- Lu6IrO12 (space group R-3, No. 148): r2SCAN cell volume per atom 12.7 Å3/atom
- HfTiAg2 (space group P4mm, No. 99), Mo dopant on a Hf site (Mo_Hf), 1 in 8: SOGGA electronic density of states near the Fermi level (within about 0.4 eV) 0.603 states/eV per atom
- CaNi2O5 (space group Pmmn), (100) surface, 8.9 Å film: r2SCAN total magnetic moment per atom 0.25 Bohr magnetons per atom
- BaCa2P2 (space group P-3m1): evGW0@r²SCAN computed largest E_g near the Fermi energy 2.502 eV, computed HOMO-LUMO gap 2.502 eV
- BaIr2GaSn (space group P4/nmm, No. 129), neutral Sn-on-Ir antisite defect (Sn_Ir) (4-fold site), 30-atom cell, from the pure elements: BEEF-vdW (remark: doubtful: it includes the strain energy of another functional's geometry) formation energy 1.35 eV
- Zn2Hg3Se2Te3 (space group Cm, No. 8): M06-SX (remark: doubtful: it includes the strain energy of another functional's geometry) Zn5Se2Te3–Hg5Se2Te3 mixing energy (Imm2 endmembers as reference) 2.711 meV per atom
- cubic tantalum monocarbide, (001) facet, 6.7 Å film: PBEsol vacuum work function 3.59 eV [measured: work function 4.3 eV ((001) face, experiment quoted from Aizawa)]
- Mg2Cd2SeTe3 (space group Pm, No. 6): LAK cell volume per atom 34.0 Å3/atom
- BaNb4O6 (space group Cmmm), P substituting for O (4-fold site), 1 in 18: MACE-MPA-0 (machine-learned potential) energy of substitution 5.70 eV
- CaMg8Y3 (space group P3m1, No. 156), neutral interstitial C atom (C_i), 36-atom cell: PBEsol electronic density of states near the Fermi level (within about 0.4 eV) 0.879 states/eV per atom
- CuPbAsO4 (space group P-1), (001) surface, 15.0 Å film: HISS+SOC VBM depth below vacuum 7.76 eV
- WPdNi2Ge2 (space group P4mm, No. 99), neutral Pd-on-Ni antisite defect (Pd_Ni), 24-atom cell: HISS electronic density of states near the Fermi level (within about 0.4 eV) 0.427 states/eV per atom
- IrCuIn4 (space group P4/mmm, No. 123), neutral Ir vacancy (V_Ir), 24-atom cell, from the pure elements: PBEsol formation energy 0.81 eV
- Cd5S4Se (space group I-4), (100) surface, 13.9 Å film: HSE06 VBM depth below vacuum 6.40 eV
- Ta8Nb (space group I4/mmm, No. 139), (110) facet, 7.0 Å film: mBEEF (remark: doubtful: it includes the strain energy of another functional's geometry) E_surf 2.49 J m⁻²
- BaGa (space group R-3m, No. 166), neutral Ba interstitial (Ba_i), 28-atom cell, Ba-rich: MACE-MPA-0+D3(BJ) (machine-learned potential) formation energy 1.31 eV
- Ag2SnSe3 (space group Cmc21, No. 36): PBEsol G_Hill 12.61 GPa, E_Hill 34.97 GPa, Voigt-Reuss-Hill Poisson ratio ν_VRH 0.387, longitudinal sound velocity v_l (polycrystalline) 3.416 km/s, polycrystalline transverse sound velocity 1.466 km/s, θ_D from elastic constants 164.5 K
- TiCoSi (space group P-62m, No. 189), vanadium dopant on a Ti site, 1 in 9: PBEsol energy of substitution 0.81 eV
- MnPt7Ge2 (space group I4/mmm, No. 139), (100) facet, 7.9 Å film: HSE06 vacuum work function 5.11 eV
- V3Ga2N (space group P4132, No. 213), B dopant on a N site (B_N), 1 in 4: PBEsol energy of substitution 1.86 eV
- yttrium orthoaluminate perovskite, Co dopant on an Al site (Co_Al), 1 in 8: HISS computed largest E_g near the Fermi energy 4.168 eV, computed HOMO-LUMO gap 4.168 eV, net spin magnetization integrated over the cell 4 μ_B, largest on-site spin moment 3.229 μ_B
- Cd6S5Se (space group P-4m2), Hg substituting for Cd (site 1 of 3), 1 in 12: PBEsol energy of substitution 0.90 eV
- CuSiO3 (space group Pmma), Fe substituting for Cu, 1 in 8: r2SCAN (remark: not the ground state) net spin magnetization integrated over the cell 9 μ_B, largest on-site spin moment 1.811 μ_B
- SrRhF6 (space group R-3m, No. 166), neutral F interstitial (F_i), 24-atom cell, from the pure elements: r2SCAN (remark: doubtful: the reference from which the result counts may be unsound) formation energy 0.43 eV
- LaRhAl4Si2 (space group P4/mmm, No. 123), Zn dopant on an Al site (Zn_Al), 1 in 16: SOGGA11 electronic density of states near the Fermi level (within about 0.4 eV) 0.316 states/eV per atom
- Mg9In4 (space group I4/m, No. 87), Ca dopant on a Mg site (Ca_Mg) (site 3 of 3), 1 in 27: optB88-vdW electronic density of states near the Fermi level (within about 0.4 eV) 0.399 states/eV per atom
- Pt5S2Se6Te2 (space group P1, No. 1), Sb dopant on a Te site (Sb_Te) (site 1 of 2), 1 in 4: MACE-MPA-0 (machine-learned potential) (remark: doubtful: it includes the strain energy of another functional's geometry) energy of substitution 0.35 eV
- Mg2AuAg (space group Fm-3m, No. 225): SCAN+rVV10 electronic density of states near the Fermi level (within about 0.4 eV) 0.262 states/eV per atom
- TlCuSe (space group P4/nmm, No. 129), sheet, 1 layer: HSE06 computed smallest direct gap 1.614 eV
- AgSn2InTe4 (space group P2/m, No. 10), neutral Sn-on-Te antisite defect (Sn_Te) (next to 1 Ag, 2 In and 3 Sn), 32-atom cell: r2SCAN electronic density of states near the Fermi level (within about 0.4 eV) 0.350 states/eV per atom
- L12 VPd3, Mg dopant on a Pd site (Mg_Pd), 1 in 24: HSE06 (remark: doubtful) net spin magnetization integrated over the cell 15.37 μ_B
- Zr3TiPt4Pd8 (space group I4/mmm): EAM (force field) bulk modulus B_0 166 GPa